First-principles data

With HSE, we obtain for rhombohedral NaNbO₃ (sodium metaniobate) in R3m, rhombohedral (-0.75% isotropic strain within the (0001) plane) a computed energy gap of 3.8 eV. Experimentally, unstrained NaNbO3 (Pbcm) has a band gap of 3.48 eV. Calculations on GaAl2BAs4 in Cm (+2.4% uniaxial strain along [100], other dimensions held) with HSE06@PBE yield a computed energy gap of 0.9 eV. With PBE+D3, we obtain for CdZn3S3Se in R3m (+2% biaxial strain in the (0001) plane) a computed energy gap of 1.3 eV. With DFT-LDA, we obtain for Mo4S3 in R-3m (on the lattice of Mo4Se3) a computed energy gap of 0.0 eV. Calculations on trigonal CsNaI₂ in P3̄m1, trigonal (at the lattice parameters of CsInI₂) with GW (G₀W₀@PBE) yield a computed energy gap of 5.3 eV. With GGA-PBEsol, we obtain for orthorhombic Mn₃Co₃Ni₂N₂ in Pmmm, orthorhombic a computed energy gap of 0.0 eV. Calculations on GeSiO4 in Cmmm (+2.4% uniaxial strain along [100]) with GW (G₀W₀@PBE) yield a computed energy gap of 4.9 eV. Calculations on anticotunnite sodium monosulfide with HSE06@PBE yield a computed energy gap of 3.2 eV. With GGA-PBE, we obtain for LiZrIr2 in Fm-3m (at 2 GPa) a computed energy gap of 0.0 eV. Calculations on tetragonal MgFe₂O₄ (magnesium ferrite) in I4₁/amd, tetragonal with WC yield a computed energy gap of 0.0 eV. Calculations on CaF2 in Fm-3m (-2.4% biaxial strain in the (001) plane) with HSE06@PBE yield a computed energy gap of 9.6 eV. In the lab, unstrained CaF2 (Fm-3m) shows a band gap of 12.5 eV. With PBE+SOC, we obtain for antifluorite dimagnesium stannide in Fm3̄m, cubic (+3% shear, axes [001] and [110]) a computed energy gap of 0.0 eV. Measurements on unstrained Mg2Sn (antifluorite, Fm-3m) find a band gap of 0.21 eV (298 K). With GGA-PBE, we obtain for Sb4GaVO10 in Cm (-0.8% biaxial strain in the (001) plane) a computed energy gap of 2.1 eV. Calculations on rhombohedral Li₈PtO₆ in R3̄, rhombohedral with HSE06@PBE yield a computed energy gap of 4.0 eV. Calculations on wurtzite GaSb in P63mc (on the lattice of AlSb) with GGA-PBE yield a computed energy gap of 0.0 eV. In the lab, GaSb (P63mc) shows a band gap of 0.84 eV (nanostructure, monochromated valence EELS onset). Calculations on orthorhombic BaTiO₂S in Pmm2, orthorhombic with GGA-PBE yield a computed energy gap of 1.4 eV. With GGA-PBE, we obtain for hexagonal Ir₃Ni₃GeSi₂ in P6̄, hexagonal a computed energy gap of 0.0 eV. Calculations on SbFeO3 in R3m (+4.5% uniaxial strain along [1-100]) with DFT-LDA yield a computed energy gap of 0.0 eV. With r²SCAN, we obtain for rock-salt cadmium(II) telluride in Fm3̄m, cubic (-1.5% isotropic strain within the (001) plane) a computed energy gap of 0.0 eV. When unstrained CdTe (sphalerite, F-43m) is measured, the band gap is 1.5 eV (at Γ). Calculations on AlB2-type scandium diboride in P6/mmm, hexagonal (uniaxial strain ∥ [112̄0]: -1%) with GGA-PBEsol yield a computed energy gap of 0.0 eV. Experiment gives unstrained ScB2 (P6/mmm) a band gap of 0 eV (a metal, no gap). With PBE0, we obtain for orthorhombic YTaO₄ (yttrium orthotantalate) in Cmmm, orthorhombic (at 7.5 GPa) a computed energy gap of 5.0 eV. Experiment gives YTaO4 (phase not stated) at ambient pressure an optical gap of 5.0 eV (luminescence excitation spectrum). With r²SCAN+rVV10, we obtain for hexagonal Sc₂H₃P₃O₉ in P6₃/m, hexagonal a computed energy gap of 5.3 eV. With mBJ, we obtain for monoclinic GaAlO₃ in Cm, monoclinic a computed energy gap of 5.3 eV. Experimentally, GaAlO3 (alloy, R-3c) has a band gap of 6.45 eV (film, XPS energy-loss onset). With GGA-PBE, we obtain for tetragonal PbSnO₂ in P4mm, tetragonal a computed energy gap of 0.7 eV. Calculations on tetragonal Sc₂TaVO₈ in I4̄, tetragonal with PBE0+D3(BJ)-ATM yield a computed energy gap of 4.8 eV. Calculations on trigonal Cd₂Zn₂S₃Se in P3m1, trigonal with GGA-PBE yield a computed energy gap of 1.1 eV. With HSE06@PBE, we obtain for monoclinic SnGe₂Si₃N₈ in Pm, monoclinic (-2.4% isotropic strain within the (001) plane) a computed energy gap of 3.9 eV. Calculations on tetragonal CdZnS₂ in P4̄m2, tetragonal (at the lattice parameters of CdZnSe₂) with GW (G₀W₀@PBEsol) yield a computed energy gap of 1.8 eV. With GGA-PBE, we obtain for trigonal Ba₃SrNb₂O₉ in P3̄m1, trigonal (+6.75% shear, axes [11̄00] and [112̄0]) a computed energy gap of 2.9 eV. With GGA-PBEsol, we obtain for cubic Pb₂FeTaO₆ (lead ferrotantalate) in Fm3̄m, cubic (non-spin-polarized) a computed energy gap of 0.0 eV. With DFT-LDA, we obtain for LiBaF3 in Pm-3m (+1.5% shear strain between [110] and [001]) a computed energy gap of 6.6 eV. When unstrained LiBaF3 (Pm-3m) is measured, the band gap is 9.8 eV. Calculations on hexagonal SnC (tin monocarbide) in P6₃mc, hexagonal with HSE06@PBE yield a computed energy gap of 1.8 eV.